First-principles data

Mn3Co3In2 in P-4m2, No. 115
functional: PBEsol
E_form: 0.20 eV per atom

TiWO5 in Pmn21, No. 31, +6.75% shear, axes [010] and [001]
functional: PBEsol
computed E_gap: 0.80 eV

CoFe in Amm2, No. 38, -1.5% strain applied along the [001] axis
functional: EAM (force field)
cell volume per atom: 11.3 Å^3/atom
experiment: unstrained CoFe (Pm-3m): volume 11.66 Å³/atom (diffraction)

alpha-quartz SiO2 in P3221
functional: PBEsol+D3(BJ)
computed E_gap: 5.75 eV
experiment: band gap 9.0 eV (quartz, approximate)

zinc-blende GaSb in F-43m
functional: PBEsol+D3(BJ)
VRH Poisson's ratio: 0.258
empirical Vickers hardness estimate: 4.888 GPa
longitudinal wave velocity of the polycrystalline aggregate: 4.190 km/s
speed of sound (shear waves, polycrystal): 2.394 km/s
elastic Debye temperature θD: 260.4 K
experiment: Poisson's ratio 0.248 (isotropic average of measured elastic constants), microindentation hardness 4.48 GPa, longitudinal speed of sound 4.3 km/s, transverse speed of sound 2.52 km/s, Debye temperature 265 K (bulk value)

ScAl3O6 in Cm, No. 8
functional: LDA
computed E_gap: 4.19 eV

SrGaAl2Si in P-3m1, No. 164, uniaxial strain ∥ [1-100]: +2%, transverse dimensions constant
functional: r²SCAN
mean distance to the closest neighbouring atom: 2.700 Å
shortest Al–neighbor distance in the first coordination shell: 2.562 Å
first-shell Al bond distance (max.): 2.982 Å

Co2Ni2PbGe in P3m1, No. 156
functional: LDA
cell volume per atom: 12.5 Å^3/atom

Y3CdAlS7 in P63, No. 173, ε_biax = +0.75% in the (0001) plane
functional: PBEsol
cell parameter a: 9.641 Å
c-axis lattice parameter: 6.136 Å
density: 4.239 g cm⁻³
mean distance to the closest neighbouring atom: 2.490 Å
shortest Al–neighbor distance in the first coordination shell: 2.249 Å
first-shell Al bond distance (max.): 2.256 Å

InGaSe2, isolated sheet, isotropic in-plane strain of +1.5%
functional: r²SCAN
computed E_gap: 1.61 eV

Zr4Al2CN in P-3m1, No. 164
functional: PBEsol
E_form: -0.97 eV per atom

GaAlSb2 in Cm, No. 8
functional: PBE
cell volume per atom: 24.0 Å^3/atom

Ca5Ni2VO10 in I4/mmm
functional: r²SCAN
largest local spin magnetic moment μ_spin: 1.130 Bohr magnetons

TiSi in Cmmm, -1.2% biaxial strain in the (100) plane
functional: PBE
lowest zone-centre optic mode frequency (negative when imaginary): 135.9 cm-1

FeAs in P63/mmc, No. 194, constrained to the FeSb lattice
functional: PBEsol
lowest zone-centre optic mode frequency (negative when imaginary): 47.49 cm-1

ZnCd3Se4 in P-43m, No. 215
functional: Stillinger-Weber (force field)
incompressibility: 57 GPa

CoAg2Cu in P2/m, No. 10, ε_biax = -0.8% in the (010) plane
functional: optB88-vdW
electronic density of states near the Fermi level (within about 0.2 eV): 0.910 states/eV per atom
average Fermi velocity: 2.903 10⁵ m/s
spin polarization near the Fermi level: -67.06 %
largest local spin magnetic moment μ_spin: 1.468 Bohr magnetons

TiSiC2 in R3m, No. 160, ε_biax = -1.5% in the (0001) plane
functional: PBEsol
energy relative to the unstrained structure: 6.942 meV/atom
mean in-plane stress σ∥ (positive = tensile): -6.471 GPa

WGeO4 in Pnna, No. 52, ε_biax = -1% in the (010) plane
functional: PET-OMAD-S (machine-learned potential)
energy relative to the unstrained structure: 1.687 meV/atom
mean in-plane stress σ∥ (positive = tensile): -2.154 GPa

MgZnO2 in R-3m, No. 166
functional: r2SCAN+D4
cell volume per atom: 9.4 Å^3/atom

GeSi3O8 in P312, P312 order with 50% unlike pairs
functional: r²SCAN
cell volume per atom: 16.1 Å^3/atom

BaLiTeF in P4/nmm, No. 129
functional: PBE
directionally averaged hole effective mass (harmonic mean): 0.649 mₑ

anatase TiO2 in I41/amd, No. 141, +2% strain applied along the [001] axis
functional: PET-OMAD-S (machine-learned potential)
cell volume per atom: 11.4 Å^3/atom
experiment: unstrained TiO2 (I41/amd): volume 11.17 Å³/atom (diffraction)

hexagonal close-packed Pd, ε_biax = +1% in the (10-10) plane
functional: PBE
electronic density of states near the Fermi level (within about 0.2 eV): 2.382 states/eV per atom
average Fermi velocity: 2.418 10⁵ m/s
energy relative to the unstrained structure: 1.298 meV/atom
mean in-plane stress σ∥ (positive = tensile): 1.810 GPa

TaW2Mo in C2/m, No. 12, C2/m ordering, 67% unlike pairs
functional: PET-OMat-S (machine-learned potential)
E_form: -0.09 eV per atom

CuZr in Cm, No. 8
functional: PET-OMat-S (machine-learned potential)
E_form: -0.14 eV per atom

PdNiAg2 in Pmmm, spins alternating (100) planes
functional: PBE
net magnetic moment μ: 0.00 μB per atom

MoAg in P4/mmm, No. 123, ε_biax = +2.4% in the (001) plane
functional: PBEsol
electronic density of states near the Fermi level (within about 0.2 eV): 0.764 states/eV per atom
average Fermi velocity: 5.663 10⁵ m/s
mean in-plane stress σ∥ (positive = tensile): 7.307 GPa

Pd2Co6GeSi7 in Pm
functional: PBEsol
density: 7.041 g cm⁻³
mean distance to the closest neighbouring atom: 2.282 Å
cell parameter a: 7.922 Å
lattice parameter b: 3.136 Å
c-axis lattice parameter: 7.997 Å
interaxial angle β in the conventional cell: 97.23 deg

CuGaAsCl in R3m
functional: LDA
cell volume per atom: 17.2 Å^3/atom

InGaZnO4 in R3m, -4.5% uniaxial strain along [0001]
functional: PBE0
computed E_gap: 3.96 eV
experiment: unstrained InGaZnO4 (R-3m): band gap 3.5 eV (single crystal)

Ga7P6As in R3m, No. 160, +2.25% shear, axes [0001] and [1-100]
functional: PBE
computed direct gap Eg,dir: 1.135 eV